DFT results

PBE predicts that bcc Ti has a mean density of states in a window of roughly ±0.2 eV centred on EF of 2.317 states/eV per atom and an average electron speed at the Fermi level of 2.932 10⁵ m/s.
Experimentally, CdAl2O4 (Fd-3m) has a formation enthalpy of -1917 kJ/mol (298 K, Kubaschewski's thermochemical tables). r²SCAN predicts that spinel CdAl₂O₄ (remark: doubtful: it includes the strain energy of another functional's geometry) has an E_f of -2.74 eV atom⁻¹.
PBE predicts that AgFeGa₄Se₈ (C2) ([010]–[100] shear strain: +2.25%) has a net magnetic moment μ of 0.29 μB per atom.
HSE06 gives In₂Ga₂SSe₃ (P3m1) a computed minimum vertical band gap of 1.398 eV.